DFT results

crystal  space group  system  measured  theory  remark  result
tetragonal Ni2TlS2  I4/mmm  -  -  DFT-PBE  doubtful: it includes the strain energy of another functional's geometry  formation energy per atom -0.30 eV atom⁻¹
monoclinic AlBP2  C2/m  (100) face, film thickness 17.6 Å  -  DFT (LDA)  -  density of electronic states g(E) within roughly 0.2 eV on either side of the Fermi level 0.156 states/eV per atom
CoNi2Si6  Immm  (001) surface, 11.3 Å film  -  MACE-MPA-0 (machine-learned potential)  -  surface energy γ 1.32 J m-2
NiW  -  (110)-cut slab, thickness ~9 Å, Mn replacing the outermost W atoms  -  DFT-PBEsol  -  workfunction 4.44 eV
WMoS2Se2  Cm  neutral S-on-W antisite, 36-atom cell  -  DFT-PBE  doubtful  net spin magnetization integrated over the cell 0.000 Bohr magnetons
orthorhombic Cs3OCl  Pnma  (010) face, film thickness 4.5 Å  -  DFT (LDA)  -  ionization potential 1.95 eV
tetragonal Co2HfSi2  I4/mmm  substitutional iron impurity at the cobalt site (Fe_Co), 25% Fe-doped  -  SCAN  -  density of electronic states g(E) within roughly 0.4 eV on either side of the Fermi level 0.450 states/eV per atom
tetragonal TiNbO4  I-4m2  (100) face, film thickness 7.9 Å  -  DFT-PBE  -  workfunction 3.79 eV
rhombohedral SbBr3  R-3  -  SbBr3 (P212121): volume = 34.39 Å³/atom (diffraction)  PBE+D3(BJ)  -  V/N 33.7 A^3/atom
PtNiGe  Pmmn  (100) surface, 4.2 Å film  -  MACE-MPA-0 (machine-learned potential)  -  surface energy γ 1.21 J m-2
trigonal ordered Mg0.5Cd0.25Zn0.25Te  P3m1  substitutional indium impurity at the zinc site (In_Zn), 1/4 substitution  -  DFT-HSE06  doubtful  calculated largest spacing between adjacent energy levels near the Fermi level 1.091 eV; net spin magnetization integrated over the cell 0.499 Bohr magnetons; largest local spin magnetic moment μ_spin 0.137 Bohr magnetons
FeB-type TiSi  Pnma  (001) face, film thickness 10.0 Å  -  DFT (LDA)  -  workfunction 4.30 eV